First-principles data

* PtSi [P6_3/mmc, No. 194]: PET-OMat-S (machine-learned potential) volume per atom 16.1 A^3/atom; vs experiment: PtSi (Pnma): volume 14.79 Å³/atom (diffraction)